DFT results

Formula  Symmetry  System  Functional  Remark  Result  expt.
La-Pb compound LaPb  I4₁/amd  (001) surface, film thickness 11.0 Å  r2SCAN meta-GGA  -  electronic DOS in a window of about ±0.2 eV centered on the Fermi energy 0.782 states/eV per atom  -
Nb5As4  I4/m  W substituting for Nb (12-fold site), 1 in 15  r2SCAN meta-GGA  -  electronic DOS in a window of about ±0.4 eV centered on the Fermi energy 0.393 states/eV per atom  -
Al₃In₃P₅Sb  Pm  Ga substituting for In (next to 4 P), site fraction 1/6  PET-OMat-S (machine-learned potential)  -  energy of substitution -0.2 eV  -
D019 WCo3  P63/mmc  Sn substituting for Co, 1 in 18  PBEsol+DMFT  -  max. long-lived d moment (PM state) 0.261 μ_B; maximum instantaneous local moment of a d shell 1.480 μ_B  -
Fe3Pd5  P4/mmm  -  EAM (force field)  -  V/N 14 Å³/atom  -
zinc aluminum sulfide (ZnAl₅S₈)  I4̄m2  neutral Al vacancy (4-fold site), 28-atom host supercell, chemical potentials taken from the elemental phases  HSE06 hybrid DFT  doubtful: it includes the strain energy of another functional's geometry  E_form 0.3 eV  -
hafnium zirconium titanium nitride (Hf₃Zr₃TiN₈)  R3̄m  neutral Zr-on-Hf antisite defect, 30-atom host supercell, chemical potentials taken from the elemental phases  r²SCAN+SOC  doubtful: it includes the strain energy of another functional's geometry  E_form 0.0 eV  -
Ta-Mn-Pt compound TaMnPt₂  P4/mmm  neutral Mn-on-Ta antisite defect, simulation box of 32 atoms  r²SCAN+rVV10  -  electronic DOS in a window of about ±0.4 eV centered on the Fermi energy 0.360 states/eV per atom; electron spin polarization in an energy window around EF -58.49 %; total magnetization of the cell 23.51 μ_B; maximum site-projected spin moment 4.161 μ_B  -
D019 Ir₃W  -  Mg substituting for Ir, site fraction 1/18  r²SCAN+D3(BJ)-ATM  -  energy of substitution 0.8 eV  -
PtCoFe₂La₂B₄  C222  -  SevenNet-l3i5 (machine-learned potential)  -  V/N 15 Å³/atom  -
PdCuZnAl  P4mm  Li substituting for Zn, 1 in 8  r²SCAN-L  -  electronic DOS in a window of about ±0.4 eV centered on the Fermi energy 0.278 states/eV per atom  -
rubidium barium cadmium sulfide (Rb₂BaCd₂S₄)  C2/m  -  AM05  -  theoretical Eg 1.8 eV  -
lutetium vanadium oxide (LuVO₃)  Pnma  -  r2SCAN meta-GGA  -  unit-cell parameter a 5.625 Å; lattice parameter b 7.469 Å; lattice parameter c 5.181 Å; mass density 8.357 g/cm³; mean nearest-neighbor separation 2.017 Å; minimum interatomic distance 1.971 Å  a = 5.561 Å (quoted experimental value, on the paper's own axes)
hcp Ru  P6₃/mmc  -  r2SCAN meta-GGA  -  unit-cell parameter a 2.705 Å; lattice parameter c 4.257 Å  a = 2.704, c = 4.278 Å (powder, X-ray diffraction)
Zr-Cu-Zn compound ZrCu₄Zn  F4̄3m  neutral Zr vacancy, 24-atom host supercell, chemical potentials taken from the elemental phases  MACE-MPA-0 (machine-learned potential)  -  E_form 2.1 eV  -
CdPbBr₂I₂  C2/m  -  r²SCAN+D3(BJ)  -  formation energy from the elements -1.1 eV per atom  -
lutetium fluoride (LuF₃)  Pm3̄m  S substituting for F, site fraction 1/24  r²SCAN+rVV10  -  energy of substitution 5.4 eV  -
WMo3S6Se2  Imm2  neutral S-on-Se antisite, 24-atom cell  r²SCAN+rVV10  -  mean outward displacement of first-shell atoms from the defect site -0.023 Å; largest host-atom relaxation distance 0.024 Å  -
AlAgSiTeSe₃  P1  -  r2SCAN meta-GGA  -  formation energy from the elements -0.5 eV per atom  -
Fe-Co-Pd-Ni compound FeCo₂PdNi₄  P4̄m2  -  r2SCAN meta-GGA  -  electronic DOS in a window of about ±0.4 eV centered on the Fermi energy 0.776 states/eV per atom; electron spin polarization in an energy window around EF -64.85 %; maximum site-projected spin moment 3.050 μ_B  -
rubidium lead thallium bromide (RbPbTlBr₆)  P312  (112̄0) surface, film thickness 11.3 Å  mBEEF  -  theoretical minimum direct band gap 1.904 eV  -
Mg-Ir-Sn compound MgIrSn  P4/nmm  -  MACE-MPA-0 (machine-learned potential)  -  V/N 20 Å³/atom  -
KTlSe3  Cmc21  Zn substituting for Tl, 1 in 8  r2SCAN meta-GGA  doubtful  energy of substitution 1.1 eV  -
Sr₃STeSe  P2/m  -  r2SCAN meta-GGA  -  Debye temperature ΘD from the average sound velocity 264.0 K  -
potassium sodium iron oxide (K₂NaFeO₃)  Cmme  As substituting for O (next to 1 Fe), site fraction 1/12  r²SCAN+rVV10  -  total magnetization of the cell 1 μ_B; maximum site-projected spin moment 3.687 μ_B  -
Y-Pt-Sn compound YPtSn  P6̄2m  (101̄0) surface, film thickness 19.3 Å  DFT (PBEsol)  -  surface energy 1.4 J m-2  -
scandium hafnium nitride (Sc₂Hf₂N₃)  C2/m  -  OFR2  -  electronic DOS in a window of about ±0.2 eV centered on the Fermi energy 0.301 states/eV per atom  -
lanthanum titanium aluminum germanide (LaTiAlGe₂)  I4̄m2  (100) surface, film thickness 4.1 Å  r2SCAN meta-GGA  -  surface energy 1.3 J m-2  -
rubidium calcium zinc selenide (Rb₂CaZn₂Se₄)  C2/m  neutral Zn self-interstitial, simulation box of 36 atoms  DFT (PBEsol)  -  theoretical largest gap near EF 1.183 eV; theoretical HOMO-LUMO gap 1.183 eV  -
Ti-Nb-Ru compound Ti₄NbRu₅  P4/mmm  (110) surface, film thickness 8.7 Å  r2SCAN meta-GGA  -  surface energy 2.6 J m-2  -
lithium vanadium nitride (LiVN₂)  I4̄2d  Hg substituting for Li, site fraction 1/8  SCAN+rVV10  doubtful: it includes the strain energy of another functional's geometry  energy of substitution 3.7 eV  -
Li5ReN4  Pmmn  (010) surface, 10.0 Å film  MS-PBEl  doubtful: it includes the strain energy of another functional's geometry  surface energy 0.9 J m-2  -